Benchmark for C9H8N2S5 (P-1)

Volume: calculated: r2SCAN+rVV10 12.71 Å³/atom | expt.: 13.12 Å³/atom (120 K, diffraction)